Calculated properties

At the optB88-vdW level, anti-rutile Ti$_{2}$N (-0.8% biaxial strain parallel to (001)) shows a D(E) averaged from about 0.2 eV below to about 0.2 eV above E$_{F}$ of 0.501 states/eV per atom. At the PBE+D3(BJ) level, α-PbO (P4/nmm) (-0.5% biaxial strain parallel to (001)) shows an E(ε) − E(0) of 0.379 meV/atom and a mean in-plane stress σ$_{∥}$ (positive = tensile) of -0.579 GPa. At the GFN1-xTB (tight binding) level, B2NAs (P3m1) shows a softest optical mode frequency at q = 0 (negative if unstable) of 202.2 cm^-1. According to PBEsol, N2 Sc1 Y1 (Fd$\bar{3}$m) has a volumetric mass density of 5.281 g/cc, a mean nearest-neighbour distance of 2.313 Å and a lattice parameter along the a axis of 9.338 Å. At the revPBE level, SnZnO2 (P3m1) shows an atomic volume of 16.4 Å³/atom. According to rev-vdW-DF2, Ge8 S1 Se7 (Cm) (-1.5% uniaxial deformation along [010]) has an E(ε) − E(0) of 0.857 meV/atom and a stress along the uniaxial loading direction (positive for tension) of -0.786 GPa. According to PBEsol, As2 Ca1 Cd2 (P$\bar{3}$m1) has a volumetric mass density of 5.879 g/cc, a mean nearest-neighbour distance of 2.757 Å, a lattice parameter along the a axis of 4.371 Å, a unit-cell parameter c of 7.081 Å and a ⟨d⟩ from the As site to its 7 NNs of 2.851 Å. As measured, it has a density of 5.74 g/cm³ (CaAl2Si2 type, X-ray density, X-ray diffraction) and a = 4.391, c = 7.184 Å (CaAl2Si2 type, X-ray diffraction). At the SevenNet-0 (machine-learned potential) level, As2 In4 P1 Sb1 (Amm2) (shear strain of +4.5% between the [001] and [100] directions) shows an E(ε) − E(0) of 3.230 meV/atom and a shear stress τ of 0.759 GPa. At the r²SCAN+D4 level, Al2 As1 Ga2 P3 (Pm) (+1.6% [100] uniaxial strain, lateral dimensions fixed) shows a CBM effective mass of 0.27 mₑ. According to r²SCAN, In4 N1 P2 Sb1 (R3m) (+1% biaxial strain parallel to (0001)) has an atomic volume of 25.5 Å³/atom. At the r²SCAN level, Mg1 Se3 Zn2 (Pmm2) shows a formation energy from the elements of -1.04 eV atom⁻¹. At the PBEsol level, Ti1 V1 (Cmmm) (remark: without LO-TO splitting) shows a highest-frequency Γ mode without LO–TO splitting of 201 cm^-1. According to PBE, Au1 Co1 Se4 (P2$_{1}$/c) (-1% biaxial strain parallel to (001)) has an atomic volume of 19.5 Å³/atom. According to PBE+rVV10L, cubic Cs$_{3}$Sb (-1% uniaxial deformation along [110]) (remark: doubtful) has an orientationally averaged effective hole mass (harmonic average) of 0.711 mₑ. At the LDA level, CaCu5-type LaCo$_{5}$ (P6/mmm) shows a D(E) averaged from about 0.2 eV below to about 0.2 eV above E$_{F}$ of 1.744 states/eV per atom, a spin polarisation near the Fermi level of -68.22 % and a highest spin moment of any atom of 1.407 μB. Experimentally, it has an ordered moment of 1.6 μB (for Co, 293 K, time-of-flight neutron powder diffraction). At the r²SCAN+rVV10 level, anti-CdI2-type Ti$_{2}$O ((0001) biaxial strain, ε$_{∥}$ = +1.5%, ε$_{⊥}$ = 0) shows a D(E) averaged from about 0.2 eV below to about 0.2 eV above E$_{F}$ of 0.343 states/eV per atom.